BeMnS₂ in I4̄2d, No. 122 (pressure: 1.5 GPa) was studied in GGA-PBEsol, where its mean atomic volume equals 16.3 Å^3/atom. Mg4TaNbO9 in P3c1 was studied in PET-OMat-S (machine-learned potential), where its mean atomic volume equals 11.1 Å^3/atom. Within GGA-PBEsol, SrCaPb₂Te₄ in Imma, No. 74 is found to have a mean atomic volume of 33.9 Å^3/atom. Within optB88-vdW, CS14 in R-3m (at 0.5 GPa) is found to have a mean atomic volume of 24.3 Å^3/atom. Experimentally, CS14 (R-3m) at ambient pressure has a volume of 25.30 Å³/atom (diffraction). C₁₂H₄Cl₄Se₂S₄ in P1̄, No. 2 was studied in rVV10, where its mean atomic volume equals 15.8 Å^3/atom. HgTa2O6 in P42/mnm was studied in GGA-PBEsol, where its mean atomic volume equals 12.7 Å^3/atom. Within r²SCAN, L12 FePd₃ (-1.6% uniaxial deformation along [110]) is found to have a mean atomic volume of 14.3 Å^3/atom. In₃GaAs₂Sb₂ in Pmm2, No. 25 (+1.5% (001) biaxial strain) was studied in PET-OMat-S (machine-learned potential), where its mean atomic volume equals 31.8 Å^3/atom. Pb₂CdSnS₄ in R3̄m, No. 166 was studied in BEEF-vdW, where its mean atomic volume equals 25.5 Å^3/atom. Cd₃SeTe₂ in I4/mmm, No. 139 was studied in GGA-PBEsol, where its mean atomic volume equals 25.6 Å^3/atom. Fe3CoPtNi in P4mm was studied in SevenNet-l3i5 (machine-learned potential), where its mean atomic volume equals 11.9 Å^3/atom. Within r²SCAN+rVV10, Nb4Co3 in P6/mmm is found to have a mean atomic volume of 14.3 Å^3/atom. FeGaAl in I4mm (at 4 GPa) was studied in WC, where its mean atomic volume equals 12.4 Å^3/atom. BaCaTaNbO₆ in F4̄3m, No. 216 was studied in MACE-MPA-0 (machine-learned potential), where its mean atomic volume equals 13.6 Å^3/atom. Within r²SCAN, Ta₃Nb₂Rh in P4/mmm, No. 123 (+0.75% (001) biaxial strain) is found to have a mean atomic volume of 17.4 Å^3/atom. Within MS1, PbGeP₂ in I4̄2d, No. 122 is found to have a mean atomic volume of 24.0 Å^3/atom. Within GGA-PBEsol, MgCu2O3 in Pmmn (-0.5% uniaxial strain along [100]) is found to have a mean atomic volume of 9.9 Å^3/atom. When unstrained MgCu2O3 (Pmmn) is measured, the volume is 9.94 Å³/atom (diffraction). Na₂LiAu₃C₆ in R32, No. 155 was studied in LDA, where its mean atomic volume equals 17.8 Å^3/atom. C₂CuN₂Se₂ in C2/m, No. 12 (pressure: 2 GPa) was studied in HSE06+D3(BJ) (remark: doubtful), where its mean atomic volume equals 16.4 Å^3/atom. Within HSE06+D3, C₁₀H₈N₂ in P2₁/c, No. 14 (+2% uniaxial deformation along [001]) is found to have a mean atomic volume of 10.6 Å^3/atom. As measured, unstrained C10H8N2 (P21/c) has a volume of 10.67 Å³/atom (100 K, diffraction). Within r²SCAN, NaBa₂PtO₆ in P4/mmm, No. 123 is found to have a mean atomic volume of 14.2 Å^3/atom. Within r²SCAN, Zr₂Co₂Li in Immm, No. 71 is found to have a mean atomic volume of 15.6 Å^3/atom. B1 AlN (-2% uniaxial deformation along [110]) was studied in HSE06, where its mean atomic volume equals 8.1 Å^3/atom. In experiments on unstrained AlN (P63mc), the volume is 10.43 Å³/atom (diffraction). La2Pt3Hg3 in Amm2 was studied in MACE-MPA-0 (machine-learned potential), where its mean atomic volume equals 23.7 Å^3/atom.